First-principles data

Q: What does r²SCAN+U give for BaPr2NiO5 (Immm)?
A: The volume per atom is 15.2 Å^3/atom.
Experiment gives it a volume of 14.85 Å³/atom (diffraction).

Q: What does r²SCAN give for NbNiB (P-62m)?
A: The volume per atom is 11.1 Å^3/atom.
Experimentally, NbNiB (Cmcm) has a volume of 11.41 Å³/atom (diffraction).

Task: estimate the r²SCAN result for Pd3Fe11Li2N4 (Pmmm).
Answer: volume per atom 11.2 Å^3/atom

Task: estimate the PBE result for BiTi6Sb (F4132).
Answer: volume per atom 18.3 Å^3/atom

Task: estimate the HSEsol result for B1 lead(II) sulfide.
Answer: volume per atom 25.6 Å^3/atom
Experiment gives it a volume of 26.15 Å³/atom (diffraction).

Task: estimate the PBE result for Ta3Mn3B2C (P-62m).
Answer: volume per atom 10.9 Å^3/atom

Q: What does PBE give for Th3SiAs2 (P4/nmm)?
A: The volume per atom is 27.3 Å^3/atom.

Q: What does r²SCAN+rVV10 give for thallium metaphosphate (TlPO3) (P-421c)?
A: The volume per atom is 15.5 Å^3/atom.

Task: estimate the r²SCAN+rVV10 result for TaSeS (P3m1).
Answer: volume per atom 20.7 Å^3/atom

Q: What does r²SCAN+U give for WPaRb2O6 (I4/mmm)?
A: The volume per atom is 14.8 Å^3/atom.

Q: What does r²SCAN+D4 give for lutetium molybdate (Lu2Mo3O12) (P-4)?
A: The volume per atom is 12.8 Å^3/atom.

Task: estimate the r²SCAN result for Pd3Lu (Pm-3m).
Answer: volume per atom 16.6 Å^3/atom
Experimentally, Pd3Lu (Pm-3m) has a volume of 16.43 Å³/atom (diffraction).

Task: estimate the r²SCAN result for PtCa2H5 (Cmmm).
Answer: volume per atom 11.4 Å^3/atom

Q: What does r²SCAN give for iron monoaluminide (FeAl) (P6/mmm)?
A: The volume per atom is 14.9 Å^3/atom.
When FeAl (Pm-3m) is measured, the volume is 12.32 Å³/atom (diffraction).

Task: estimate the r²SCAN+rVV10 result for Tl3CdF5 (C2/m).
Answer: volume per atom 19.2 Å^3/atom

Task: estimate the PBEsol result for Al4Fe5Mn (P4/m).
Answer: volume per atom 11.2 Å^3/atom

Q: What does r²SCAN+rVV10 give for Th2NCl2 (P-3m1)?
A: The volume per atom is 23.0 Å^3/atom.

Task: estimate the PBE result for PrP2 (P21/c).
Answer: volume per atom 22.1 Å^3/atom

Task: estimate the r²SCAN result for RaPbBr4 (R-3m).
Answer: volume per atom 37.1 Å^3/atom

Q: What does r²SCAN give for Au3CsSb2 (R-3m)?
A: The volume per atom is 40.6 Å^3/atom.

Task: estimate the r²SCAN result for GaYBa2Te5 (Cmc21).
Answer: volume per atom 36.3 Å^3/atom
In experiments on GaYBa2Te5 (Cmc21), the volume is 34.73 Å³/atom (153 K, diffraction).

Q: What does r²SCAN+rVV10 give for InBiS2 (P21/m)?
A: The volume per atom is 26.4 Å^3/atom.

Q: What does r²SCAN+D4 give for AgLiTe2F10 (P2/c)?
A: The volume per atom is 14.5 Å^3/atom.

Task: estimate the PBE result for chalcopyrite SnMgSb2.
Answer: volume per atom 35.8 Å^3/atom

Task: estimate the r²SCAN result for VCrBaF7 (C2).
Answer: volume per atom 13.2 Å^3/atom

Task: estimate the r²SCAN+rVV10 result for Tl4SBr2 (P4mm).
Answer: volume per atom 31.1 Å^3/atom

Task: estimate the r²SCAN result for FeMnLaGe2 (Cmme).
Answer: volume per atom 19.0 Å^3/atom

Task: estimate the PBE result for V3Cr2C2H4 (I4/mmm).
Answer: volume per atom 7.8 Å^3/atom

Task: estimate the r²SCAN result for InZn2Ca (Pmma).
Answer: volume per atom 20.9 Å^3/atom

Task: estimate the r²SCAN result for Mn4CoGa (Pmn21).
Answer: volume per atom 13.6 Å^3/atom

Q: What does r²SCAN+U give for Al2MnO5 (C2/c)?
A: The volume per atom is 9.0 Å^3/atom.

Q: What does r²SCAN give for FeCrNaP2 (P4/nmm)?
A: The volume per atom is 15.0 Å^3/atom.